1. HfZrW2Cr2 (Imm2), +1.6% uniaxial strain along [010]: DFT (PBEsol) volume per atom 16.3 Å3/atom
2. Ge1 O2 Pb1 (No. 8), 4 GPa: rev-vdW-DF2 volume per atom 15.8 Å3/atom
3. alpha-tin(II) oxide, +1.5% biaxial strain parallel to (001): PBEsol+D3(BJ) volume per atom 16.5 Å3/atom [observed: unstrained SnO (P4/nmm): volume 17.46 Å³/atom (diffraction)]
4. W6Ag (Fmmm), +1.6% biaxial strain in the (100) plane: PET-OMAD-S (machine-learned potential) volume per atom 16.1 Å3/atom
5. tetragonal strontium titanium trioxide (No. 140), uniaxial [001] strain of -1.5%: rigid-ion Morse (force field) (remark: doubtful) volume per atom 12.0 Å3/atom [observed: unstrained SrTiO3 (I4/mcm): volume 11.84 Å³/atom (diffraction)]
6. Co1 Ti1 (No. 221), -4.5% biaxial strain parallel to (001): PET-OMat-S (machine-learned potential) volume per atom 12.9 Å3/atom
7. forsterite (dimagnesium silicate): rigid-ion Morse (force field) volume per atom 10.6 Å3/atom [observed: volume 10.34 Å³/atom (diffraction)]
8. Ba1 Ga2 H2 (No. 164): DFT (PBEsol) volume per atom 16.6 Å3/atom [observed: volume 17.40 Å³/atom (diffraction)]
9. BaPbTi2O6 (P4mm): MACE-MPA-0 (machine-learned potential) volume per atom 13.4 Å3/atom
10. ZnIn2GeO6 (I4/m): DFT (PBEsol) volume per atom 11.0 Å3/atom
11. Zr2N2O (I4/mmm): DFT (PBE) volume per atom 18.0 Å3/atom
12. SiGe (P21/m): DFT (PBE) volume per atom 22.1 Å3/atom
13. Fe2Co7Pt (P3m1): DFT (PBE) volume per atom 11.7 Å3/atom
14. Al5 Co2 (No. 12), +2.4% biaxial strain parallel to (100): DFT-LDA volume per atom 13.5 Å3/atom [observed: unstrained Al5 Co2 (P63/mmc): volume 13.67 Å³/atom (diffraction)]
15. Ba2 Fe3 Na1 O6 (No. 69): PBE+U volume per atom 15.6 Å3/atom
16. half-Heusler ScPtSb: SevenNet-l3i5 (machine-learned potential) volume per atom 21.8 Å3/atom
17. Cr3AgN (P-4m2): DFT (PBEsol) volume per atom 11.8 Å3/atom
18. C1 Hf1 N5 V5 (No. 156), -3.6% biaxial strain parallel to (0001): MACE-MPA-0 (machine-learned potential) volume per atom 9.2 Å3/atom
19. Co1 Li2 Mn1 P2 (No. 115), +1% biaxial strain parallel to (001): PBE+rVV10L volume per atom 13.5 Å3/atom
20. ordered Si0.5Sn0.5 (No. 156): DFT (PBE) volume per atom 28.0 Å3/atom
21. LiPdAl2 (Fm-3m): DFT (PBEsol) volume per atom 13.9 Å3/atom [observed: volume 13.81 Å³/atom (diffraction)]
22. Al1 Ga1 N1 Sb1 (No. 25): DFT (PBE) volume per atom 19.0 Å3/atom
23. Co6 Ta1 W1 (No. 123), +1.6% biaxial strain parallel to (001): CHGNet 0.3.0 (machine-learned potential) volume per atom 11.9 Å3/atom
24. Nb1 O6 Pb2 Sc1 (No. 25), uniaxial [010] strain of -0.8%: TPSS volume per atom 13.9 Å3/atom